| compound | symmetry | system | experiment | method | remark | result |
|---|---|---|---|---|---|---|
| chalcopyrite CuInSe2 | I-42d | +1% biaxial strain parallel to (001) | unstrained CuInSe2 (I-42d): volume = 24.24 Å³/atom (diffraction) | PBEsol | - | volume 24 Å³ per atom |
| HfTeF2 | P4/mmm | - | - | TPSS | without LO-TO splitting | highest zone-center phonon frequency 432 cm⁻¹ |
| pyrite-type GeO2 | - | at the lattice parameters of RuO2 | unstrained GeO2 (P42/mnm): bulk modulus = 247 GPa (powder, diamond-anvil X-ray diffraction) | LDA | - | bulk modulus 196 GPa |
| ordered In0.5Al0.5N | P-4m2 | at the lattice parameters of GaAlN2 | In0.5Al0.5N (alloy, wurtzite, P63mc): optical gap = 2.56 eV (film, sputtered on sapphire, degenerate n-type 10^20-10^21 cm-3, Burstein-Moss shifted) | GW (G0W0 from PBE) | - | calculated smallest direct gap 2.974 eV |
| Ag | - | - | shear modulus = 28 GPa (approximate), Young's modulus = 78 GPa, C11 = 123 GPa, C12 = 93.4 GPa (fcc, 298 K) | WC | - | density of states within about 0.2 eV of the Fermi level 0.276 states/eV per atom; mean Fermi velocity 13.88 10⁵ m/s; shear modulus (Hill average) 36.86 GPa; Young's modulus (Hill average) 100.5 GPa; elastic constant C11 145.5 GPa; elastic constant C12 110.5 GPa |
| Ru3Ir2Co | P-3m1 | +1.5% uniaxial strain along [0001] | - | r²SCAN | - | net magnetic moment 0.4 μB per atom |
| Zr2VRu3Si3 | Amm2 | +1.2% biaxial strain parallel to (001) | - | PBE | - | density of states within about 0.2 eV of the Fermi level 0.657 states/eV per atom; spin polarisation near the Fermi level 22.09 %; largest spin moment on one atom 0.945 μB; energy relative to the unstrained cell 4.613 meV/atom; mean in-plane stress, positive in tension 3.901 GPa |
| Mn4ZnO8 | C2/m | - | - | RPBE | - | net magnetic moment 0.1 μB per atom |
| Pt4Mn3Al | Im-3m | at the lattice parameters of Ni4Mn3Al | - | r²SCAN | - | density of states within about 0.2 eV of the Fermi level 0.469 states/eV per atom; spin polarisation near the Fermi level -39.18 %; largest spin moment on one atom 3.782 μB |
| NaCu3O2 | R-3m | - | - | PBEsol | - | density 4.753 g/cm³; mean distance to the nearest neighbour 1.882 Å; lattice constant a 5.992 Å; lattice constant c 8.279 Å |
| ordered In0.25Ga0.75Se | P3m1 | - | - | HSE06 | - | calculated smallest direct gap 1.351 eV |
| TiCoSi | Pnma | - | - | PET-MAD-S 1.6 (machine-learned potential) | - | volume 13 Å³ per atom |
| CuSe | - | 2D slab | - | SevenNet-l3i5 (machine-learned potential) | without LO-TO splitting | highest zone-center phonon frequency 240 cm⁻¹ |
| BaSrW2O8 | I-4 | +0.75% biaxial strain parallel to (001) | - | PET-OMat-S (machine-learned potential) | - | volume 17 Å³ per atom |
| CdF2 | - | 2D slab, uniaxial strain of +3.2% parallel to the shortest primitive vector, no Poisson relaxation | - | r²SCAN | - | lowest optical phonon at the zone centre (negative if imaginary) 249.0 cm⁻¹ |
| GaIn3Sb4 | Amm2 | - | - | PET-OMat-S (machine-learned potential) | without LO-TO splitting | highest zone-center phonon frequency 178 cm⁻¹ |
| Ga5Al3P3As5 | P3m1 | - | - | PET-OMAD-S (machine-learned potential) | - | shear modulus (Hill average) 38.29 GPa; Young's modulus (Hill average) 96.98 GPa; elastic constant C11 125.0 GPa; elastic constant C12 49.27 GPa; elastic constant C13 31.44 GPa; elastic constant C33 148.6 GPa |
| AuCuSn2 | Pnnm | biaxially strained by +3% in the (100) plane, cell otherwise fixed | - | PBE | - | mean distance to the nearest neighbour 2.755 Å; shortest distance from Au to its first shell of neighbours 2.664 Å; longest distance from Au to its first shell of neighbours 2.934 Å |
| NaNiSe2 | C2/c | -2% biaxial strain parallel to (001) | - | PBE | - | density of states within about 0.2 eV of the Fermi level 0.702 states/eV per atom; energy relative to the unstrained cell 3.089 meV/atom; mean in-plane stress, positive in tension -1.135 GPa |
| TiNbO4 | Cmmm | +2.25% [001]/[010] shear strain | - | PBEsol | - | calculated band gap 0.0 eV |
| Hf2ZrVO8 | Cmmm | -2.4% biaxial strain parallel to (001) | - | SCAN | - | largest spin moment on one atom 0.980 μB |
| LaBi2FeO6 | R3 | at 20 GPa | - | PBEsol | doubtful | hole mass (harmonic mean over directions) 2.165 m_e |
| PbSnO2 | - | 2D slab | - | PBE | without LO-TO splitting | highest zone-center phonon frequency 479 cm⁻¹ |
| LiBF4 | Cmcm | - | - | r²SCAN | without LO-TO splitting | highest zone-center phonon frequency 1112 cm⁻¹ |
| ordered AlAs0.8Sb0.2 | I-4m2 | +0.5% biaxial strain parallel to (001) | - | PBEsol | doubtful | mean electronic relative permittivity 10.30 |
| HfCoNiSi2 | I-4m2 | -1.2% biaxial strain parallel to (001) | - | PBEsol | - | lattice constant a 3.646 Å; lattice constant c 9.789 Å; density 8.989 g/cm³; mean distance to the nearest neighbour 2.355 Å; shortest distance from Co to its first shell of neighbours 2.237 Å; longest distance from Co to its first shell of neighbours 2.237 Å |
| Mg2CdCaSe4 | Cm | - | - | r²SCAN | - | density 3.693 g/cm³; mean distance to the nearest neighbour 2.613 Å; lattice constant a 16.02 Å; lattice constant b 4.355 Å; lattice constant c 7.511 Å; β of the conventional cell 117.5 ° |
| ZnS | P63mc | - | ZnS (4-layer polytype, P63mc): volume = 19.81 Å³/atom (diffraction) | SevenNet-0 (machine-learned potential) | - | volume 20 Å³ per atom |
| Sn3SSe2 | P-3m1 | - | - | PBE | - | lowest optical phonon at the zone centre (negative if imaginary) -29.29 cm⁻¹ |
| TiSiO4 | C2 | +0.5% biaxial strain parallel to (100) | - | rigid-ion Morse (force field) | - | energy relative to the unstrained cell 0.067 meV/atom; mean in-plane stress, positive in tension 0.115 GPa |
| NiAs-type MoN | - | +1% biaxial strain parallel to (0001) | - | LDA | - | density of states within about 0.2 eV of the Fermi level 0.460 states/eV per atom; mean Fermi velocity 6.964 10⁵ m/s |
| MgCdZn2Te4 | Cm | biaxially strained by +2.25% in the (001) plane, cell otherwise fixed | - | PBE0@PBE | - | calculated smallest direct gap 2.363 eV |